Calculated properties

formula & space group & case & functional & remark & result & measured \\
\hline
Zn2GaIn3O8 & R-3m & -2.4% biaxial strain in the (0001) plane & DFT-PBEsol & - & strain energy E$_{s}$ 13.68 meV per atom; mean in-plane stress σ$_{∥}$ (positive = tensile) -7.382 GPa & - \\
SiGeP$_{2}$O & No. 4 & (010) in-plane biaxial strain of +1.5% & PBE+D3(BJ) & - & calculated E$_{gap}$ 1.4 eV & - \\
CsCrP$_{2}$Se$_{7}$ & No. 5 & -0.5% axial strain in the [100] direction & PBE0 & - & largest single-site spin moment (m$_{max}$) 3.151 μ_B & - \\
AuScZn$_{2}$ & No. 225 & - & PET-OMAD-S (machine-learned potential) & - & Voigt–Reuss–Hill shear modulus 41.54 GPa; Young's modulus (Voigt–Reuss–Hill average) 110.8 GPa; c$_{11}$ 131.3 GPa; c$_{12}$ 101.5 GPa; c$_{44}$ 79.94 GPa; Poisson's ratio from the Hill-averaged bulk and shear moduli 0.334 & - \\
CsCl-type AgLa & - & (001) plane strained biaxially by +2%, remaining dimensions unchanged & DFT-PBE & - & DOS within ~0.2 eV of E$_{F}$ 1.111 states/eV per atom; Fermi-surface average of v$_{F}$ 4.263 10⁵ m/s; strain energy E$_{s}$ 6.900 meV per atom; mean in-plane stress σ$_{∥}$ (positive = tensile) 1.976 GPa & - \\
SnGeS$_{2}$ & No. 8 & - & PW91 & - & volume 23 Å^3/atom & - \\
Sc2GaAl3N6 & Cm & - & MACE-MPA-0 (machine-learned potential) & - & volume 12 Å^3/atom & - \\
MgCo$_{6}$Ge$_{6}$ & No. 191 & uniaxial ε_[11$\bar{2}$0] = +3.6%, ε$_{⊥}$ = 0 & DFT-r2SCAN & - & mean nearest-neighbor separation 2.424 Å; shortest Mg–X distance (X in the first shell) 2.566 Å; first-shell Mg bond distance (max.) 3.228 Å & - \\
NiBr$_{2}$ (nickel dibromide) & No. 166 & (0001) in-plane biaxial strain of +2.4% & DFT-PBE & - & largest single-site spin moment (m$_{max}$) 1.411 μ_B & unstrained NiBr2 (CdCl2 type, R-3m): ordered moment = 2 μB (for Ni) \\
GaScAl$_{2}$O$_{6}$ & No. 146 & - & DFT-PBEsol & - & conduction-band effective mass 0.42 m_0 & - \\
FeB (iron monoboride) & No. 62 & (010) in-plane biaxial strain of +2% & DFT (LDA) & - & DOS within ~0.2 eV of E$_{F}$ 0.782 states/eV per atom; spin polarization P close to the Fermi level -74.45 %; largest single-site spin moment (m$_{max}$) 1.159 μ_B & unstrained FeB (Pnma): ordered moment = 1.1 μB (for Fe, 4 K, magnetisation) \\
MoSSe & - & two-dimensional structure, under an in-plane biaxial strain of -2% & DFT-r2SCAN & without LO-TO splitting & maximum zone-center phonon frequency (no LO-TO splitting) 433 1/cm & - \\
Ni$_{3}$Au & No. 166 & sheared by +2.25% between the [1$\bar{1}$00] and [11$\bar{2}$0] axes & DFT-PBEsol & - & calculated E$_{gap}$ 0.0 eV & - \\
monoclinic tungstic oxide & No. 14 & +2% axial strain in the [010] direction & DFT-PBEsol & - & strain energy E$_{s}$ 0.980 meV per atom; uniaxial stress (+ tensile, − compressive) 1.153 GPa & - \\
ScNbO$_{4}$ (scandium orthoniobate) & No. 115 & - & DFT-PBE & - & volume 11 Å^3/atom & - \\
Ag$_{9}$InSnBi & No. 38 & +0.75% axial strain in the [100] direction & DFT-PBEsol & - & volume 19 Å^3/atom & - \\
VSi$_{3}$C$_{4}$ & No. 156 & fixed NbSi$_{3}$C$_{4}$ cell & DFT-PBEsol & - & mean nearest-neighbor separation 1.927 Å; mean distance between the vanadium site and the 4 closest atoms 1.994 Å & - \\
ZrNbO4 & P21212 & - & MS2 & doubtful: it includes the strain energy of another functional's geometry & E$_{f}$ -3.0 eV/atom & - \\
FePtNi$_{6}$ & No. 63 & (010) in-plane biaxial strain of -0.75% & EAM (force field) & - & strain energy E$_{s}$ 1.336 meV per atom; mean in-plane stress σ$_{∥}$ (positive = tensile) -2.580 GPa & - \\
SnSi$_{2}$O$_{6}$ & No. 21 & - & DFT-PBE & - & first-shell O bond distance (max.) 1.630 Å & - \\
cubic perovskite RbZnF3 & Pm-3m & +1.5% biaxial strain in the (111) plane & HSE06@PBE & - & calculated lowest direct bandgap 6.856 eV & - \\
WZrC$_{2}$ & No. 156 & - & MACE-MPA-0 (machine-learned potential) & - & min. optical phonon freq. at Γ (imag. as negative) 39.08 1/cm & - \\
zinc-blende gallium mononitride & - & - & DFT-PBE & - & E$_{f}$ -0.5 eV/atom & GaN (P63mc): formation enthalpy = -160 kJ/mol, or -0.85 eV/atom \\
InGa$_{3}$P$_{3}$Sb & No. 25 & -1.2% axial strain in the [100] direction & PBEsol+D3(BJ) & doubtful & DOS within ~0.2 eV of E$_{F}$ 0.032 states/eV per atom & - \\
TiS$_{2}$ (titanium disulphide) & No. 164 & (0001) in-plane biaxial strain of -3% & PBE+D3(BJ) & - & volume 17 Å^3/atom & unstrained TiS2 (P-3m1): volume = 19.14 Å³/atom (diffraction) \\
Cu$_{3}$GaN & No. 221 & - & DFT-r2SCAN & - & DOS within ~0.2 eV of E$_{F}$ 0.362 states/eV per atom & - \\
Al$_{8}$P$_{7}$As & No. 8 & fixed Ga$_{8}$P$_{7}$As cell & rSCAN & - & harmonic mean of the directional hole effective masses 0.241 m_0 & - \\
AlSi$_{2}$NbO$_{8}$ & No. 119 & - & MACE-MPA-0+D3(BJ) (machine-learned potential) & - & Voigt–Reuss–Hill shear modulus 33.08 GPa; Young's modulus (Voigt–Reuss–Hill average) 94.94 GPa; c$_{11}$ 308.1 GPa; c$_{12}$ 243.8 GPa; c$_{13}$ 166.3 GPa; c$_{33}$ 415.8 GPa & - \\
ZrTi$_{3}$Si$_{4}$ & No. 6 & -2% axial strain in the [010] direction & DFT-PBE & - & first-shell Ti bond distance (max.) 2.893 Å; mean transverse normal strain 0.617 % & - \\
InGaSe$_{2}$ & No. 160 & (0001) in-plane biaxial strain of +3% & GW (G₀W₀@PBE) & doubtful: the step to a band edge, which was taken from another method's bands, may not hold here & calculated E$_{gap}$ 0.0 eV & - \\
ZrTi3N4 & Pm-3m & - & vdW-DF-C09 & - & volume 10 Å^3/atom & - \\
low quartz (silicon(IV) oxide) & - & (0001) in-plane biaxial strain of +1.2% & PW91 & - & conduction-band effective mass 0.68 m_0 & SiO2 (amorphous): electron mass = 0.5 m_e (film, tunnelling effective mass, thermally grown thin oxide, Fowler-Nordheim tunnelling) \\